DFT results

TiRh3 in Pm-3m, neutral Ti vacancy, 32-atom cell, Ti-rich; DFT-PBEsol; defect formation energy: 5.12 eV
InGa5P3As3 in #157, (10-10) slab, film 6.0 angstroms in thickness; DFT-PBE; mean NN distance: 2.400 Å; separation of the film's two opposite outermost atomic planes: 4.826 Å; smallest interatomic separation: 2.335 Å
aluminum(III) oxide in #160, (11-20) slab, film 6.0 angstroms in thickness; DFT (LDA); ionisation energy: 7.07 eV
L10 CoNi; DFT (LDA); mean density of states in a window of roughly ±0.2 eV centred on E_F: 1.190 states/eV per atom; mean Fermi speed: 3.181 10⁵ m/s; spin polarisation near the Fermi level: -72.87 %; highest spin magnetic moment among all atomic sites: 1.576 Bohr magnetons [experiment: CoNi (alloy, Fm-3m): ordered moment 1.8 μB (for Co, neutron diffuse scattering)]
TaC in P63mc, neutral C vacancy (site 2 of 2), 32-atom cell; DFT-PBEsol; average outward breathing displacement of the defect's nearest neighbours: -0.209 Å; largest host-atom relaxation distance: 0.227 Å
β-gallium sesquioxide in #12; DFT-PBEsol; formation energy per atom: -1.94 eV atom⁻¹ [experiment: formation enthalpy -1089.1 kJ/mol (monoclinic, 298 K)]
InGaAl2N4 in I-4, (100) surface, 9.2 Å film; DFT-PBE; surface energy: 2.42 J/m^2
Nb3VO8 in C222; DFT (LDA); mean density of states in a window of roughly ±0.4 eV centred on E_F: 0.307 states/eV per atom
AlBNP in #187; PBE+D3(BJ); atomic volume: 14.1 Å^3/atom
ScLuO3 in #12; PW91 (remark: doubtful: it includes the strain energy of another functional's geometry); formation energy per atom: -3.62 eV atom⁻¹
CuPt-ordered In2PAs in R3m, (11-20) surface, 8.5 Å film; DFT-PBE; EA: 4.00 eV
AlB2-type titanium diboride, W substituting for Ti, sublattice concentration 1/8; DFT-r2SCAN; unit-cell parameter a: 3.033 Å; length of lattice vector c: 3.212 Å; average distance from the dopant site to its 12 nearest neighbors: 2.385 Å; ΔV_atom/V_atom: -0.134 %
alpha-cristobalite germanium(IV) oxide in #92, (100) slab, film 9.9 angstroms in thickness; HSE06@PBE; EA: 4.56 eV
SnGeC2 in #8; PET-OMAD-S+D3(BJ) (machine-learned potential); formation energy per atom: 0.54 eV atom⁻¹
PdNi in P-3m1, (10-10) surface, 6.9 Å film; DFT-PBEsol; mean density of states in a window of roughly ±0.2 eV centred on E_F: 1.719 states/eV per atom; spin polarisation near the Fermi level: -69.11 %; highest spin magnetic moment among all atomic sites: 0.815 Bohr magnetons
chalcopyrite silver gallium disulfide, (110) slab, film 7.9 angstroms in thickness; DFT-PBE; ionisation energy: 5.86 eV
BiSbAs2O10 in #2, neutral Sb-on-As antisite defect, supercell size: 28 atoms, reference: pure elements; DFT-PBEsol; defect formation energy: 0.54 eV
Ta2NbSi6 in #21; SevenNet-l3i5 (machine-learned potential); lowest optical phonon frequency at Γ (imaginary shown as negative): 107.8 1/cm
AgAl in #187; DFT-PBE (remark: doubtful: it includes the strain energy of another functional's geometry); formation energy per atom: -0.04 eV atom⁻¹
AgLiS in #63; DFT (LDA); atomic volume: 17.3 Å^3/atom
W3Te2Se4, 2D sheet; DFT-PBE; ionisation energy: 4.88 eV
Mg2CdZn3O6 in #156, neutral O vacancy defect (site 2 of 6), supercell size: 48 atoms, reference: pure elements; DFT-PBE (remark: doubtful: it includes the strain energy of another functional's geometry); defect formation energy: 3.78 eV
TaWGe2Si2 in C2/m; DFT-PBE; lowest optical phonon frequency at Γ (imaginary shown as negative): 129.8 1/cm
LiAgP2S6 in #5, As substituting for S (site 4 of 4), x_As = 16.7%; DFT-PBEsol; unit-cell parameter a: 10.74 Å; b lattice parameter: 6.990 Å; length of lattice vector c: 6.402 Å; mean shortest interatomic distance from the doping site: 2.204 Å; ΔV_atom/V_atom: -0.545 %
Ga6Te3SeS2, 2D sheet; DFT-PBEsol (remark: doubtful); ionisation energy: 5.54 eV
nickel disilicide in #225, (111) slab, film 12.4 angstroms in thickness; DFT-PBEsol; mean density of states in a window of roughly ±0.2 eV centred on E_F: 0.302 states/eV per atom
ScGaN2 in #227, (001) slab, film 4.4 angstroms in thickness; DFT-PBEsol; EA: 2.67 eV
SiGe5As3P3, 2D sheet; PBE0@PBE; ionisation energy: 6.11 eV
LiCNS in P63mc, Pb substituting for Li, 1 in 8; PBEsol+D3(BJ); total spin moment m_s of the cell: 1 Bohr magnetons; highest spin magnetic moment among all atomic sites: 0.184 Bohr magnetons
Ba2LaTaO6 in #148, N substituting for O, x_N = 8.33%; DFT-PBEsol; total spin moment m_s of the cell: 0.998 Bohr magnetons; highest spin magnetic moment among all atomic sites: 0.499 Bohr magnetons
NiCoB2 in P21/m, (001) surface, 5.3 Å film; DFT-r2SCAN; WF: 4.61 eV
rhombohedral perovskite cesium tribromogermanate, (11-20) slab, film 4.0 angstroms in thickness; PBE0@PBE; calculated energy band gap: 4.53 eV